Calculated properties

Calculations on BaV₈O₁₆ (P1̄) with r²SCAN+U yield a G of 52 GPa and a modulus of elasticity of 140 GPa.
With r2SCAN meta-GGA, we obtain for the (100) face of MnFe₄Ge (Cmmm) an electron work function of 4.60 eV.
Calculations on LaAg₄In₃(SeO₄)₈ (C2/m) with r2SCAN meta-GGA yield a volume of 15.1 Å³/atom.
Calculations on SrPd₄P₃ (P4/mmm) with r2SCAN meta-GGA yield a compression modulus of 128 GPa.
Calculations on Ca₁₆CoSi₇O₃₂ (P1) with HSE06 hybrid DFT yield a calculated electronic band gap of 3.18 eV.
In the lab, Al2SiO5 (Pnma) shows a band gap of 9.1 eV (single crystal, XPS valence edge plus core-level electron energy loss onset). With HSE06 hybrid DFT, we obtain for Al₂SiO₅ (Cmcm) a calculated electronic band gap of 7.66 eV.
With HSE06 with spin-orbit coupling, we obtain for Cd3Zn2TeSe4 (Imm2) a calculated electronic band gap of 1.20 eV.
Calculations on LiTiCoGe (F4̄3m) with DFT (PBEsol) yield a total magnetic moment per atom of 0.00 μ_B/atom.
With r2SCAN meta-GGA, we obtain for the (102) face of Cu₂MgGeTe₄ (I4̄2m) (remark: on (102), C next to Ge, H to Ge and Te) a r2SCAN CH₄(g) dissociative chemisorption barrier of 1.763 eV, a r²SCAN barrier height ΔE‡ for dissociating adsorbed CH₄ of 1.85 eV and an ETS(CH₄ dissociation, r²SCAN) of 1.76 eV.
Calculations on CdAu₂GeTe₂Se₂ (C2) with r²SCAN+rVV10 yield a ΔHf of -0.16 eV/atom.
With DFT (PBEsol), we obtain for Ti₃Zn₂Ga (Cmmm) a total magnetic moment per atom of 0.00 μ_B/atom.
Calculations on the (101) face of BaCu₉Sn₄ (I4/mcm) with r2SCAN meta-GGA yield a surface formation energy of 1.10 J m⁻².
Calculations on Cu₂HgGeTe₃S (Cm) with HSE06 hybrid DFT yield a calculated electronic band gap of 0.38 eV.
With r²SCAN with spin-orbit coupling, we obtain for SiAs4Te7 (P-3m1) an E_inv (r2SCAN, negative for inverted bands) of 0.20 eV.
Calculations on Zr₅VSb₂ (I4/mcm) with r2SCAN meta-GGA yield a volume of 21.8 Å³/atom.
Calculations on a neutral V(O) center in zinc-blende CoO (F4̄3m) with r²SCAN with the RPA's correction yield a RPA-corrected E_f(V_O) of 3.81 eV.
With r2SCAN meta-GGA, we obtain for the (0001) face of Sc₂ZnN (P6₃/mmc) a surface formation energy of 1.55 J m⁻².
With r2SCAN meta-GGA, we obtain for a neutral V(C) center in Hf₅NbC₅ (C2/m) a vacancy-induced change in total magnetic moment of 0.00 Bohr magnetons.
Calculations on HfNi₄P₂ (P4₂/mnm) with r2SCAN meta-GGA yield an equilibrium crystal shape (ECS) elongation of 1, a flatness of the equilibrium crystal shape of 1.06, a surface energy weighted by Wulff facet area fractions of 1.90 J m⁻², an E_form (5 nm NP) of -0.622 eV/atom, a sphericity of the Wulff shape of 0.95 and a {001} Wulff area fraction of 3.9 %.
Calculations on CaY₂O₄ (Fd3̄m) with r²SCAN, harmonic yield a lowest zone-center optical phonon frequency from r2SCAN (imaginary modes shown as negative) of 94 cm-1, an ω_max(Γ) (r2SCAN, no LO-TO splitting) of 561 cm-1, a lowest wavenumber of the cell-doubling phonons calculated with r2SCAN (negative if imaginary) of 74 cm-1, a wavenumber of the largest imaginary mode at the r²SCAN level (written as negative, 0 if absent) of 0 cm-1, a maximum phonon frequency (r2SCAN) of 588 cm-1 and a mode-averaged phonon frequency ω_avg from the r2SCAN meta-GGA of 308 cm-1.
With r²SCAN+rVV10, we obtain for La4CoGa (C2/c) a G of 16 GPa and a modulus of elasticity of 39 GPa.
With r2SCAN meta-GGA, we obtain for Pd as a dilute alloying solute in CoB (Pnma) a ΔH_sol(Pd on Co site) of 0.75 eV, an E_sol(Pd_Co) at the solubility limit of 1.16 eV, a relaxation volume of Pd on the Co site of 5.6 Å³ and a binding energy E_bind of the Pd–vacancy pair (Pd on the Co sublattice) of 0.15 eV.
With r2SCAN meta-GGA, we obtain for Ir₃Al (Imm2) a volume of 14.0 Å³/atom.
Calculations on LiZn₂GaS₄ (I4̄2m) with r²SCAN+rVV10 yield a calculated electronic band gap of 3.12 eV.